DFT results

crystal, symmetry, theory, result, observed
Li3Ni2RuO6, C2, r2SCAN+U, ΔHf -1.66 eV atom⁻¹, -
CeAsS, P4/nmm, DFT (PBE), largest atom-resolved magnetic moment 0.64 Bohr magnetons; saturation magnetic polarisation Js 0.12 T; abs((N_↑ − N_↓)/(N_↑ + N_↓)) at EF 87 %; energy advantage of parallel spin alignment over the best alternative arrangement 0.0 meV per magnetic atom, -
orthorhombic CMnN2, F222, r2SCAN meta-GGA, mass density 2.86 g/cm3; E_coh 5.37 eV atom⁻¹, -
hexagonal LaRu3Si2, P6/mmm, r2SCAN meta-GGA, net magnetic moment μ 0.00 Bohr magnetons per atom, -
tetragonal ClLi, P42/mnm, r2SCAN meta-GGA, mass density 1.65 g/cm3; E_coh 3.50 eV atom⁻¹, "ClLi (Fm-3m): density 2.1 g/cm³ (given as relative density), cohesive energy 3.59 eV per atom (with the zero-point energy taken out)"
KAu2SbP2, C2/c, r2SCAN+rVV10, compression modulus 53 GPa, -
orthorhombic BCr2, Fddd, r2SCAN meta-GGA, largest atom-resolved magnetic moment 1.05 Bohr magnetons; saturation magnetic polarisation Js 0.00 T; abs((N_↑ − N_↓)/(N_↑ + N_↓)) at EF 0.0 %; energy advantage of parallel spin alignment over the best alternative arrangement -20 meV per magnetic atom, -
trigonal GeO2U2, P-3m1, r2SCAN meta-GGA, mass density 10.48 g/cm3; E_coh 6.43 eV atom⁻¹; N(EF) 0.91 per eV per atom, -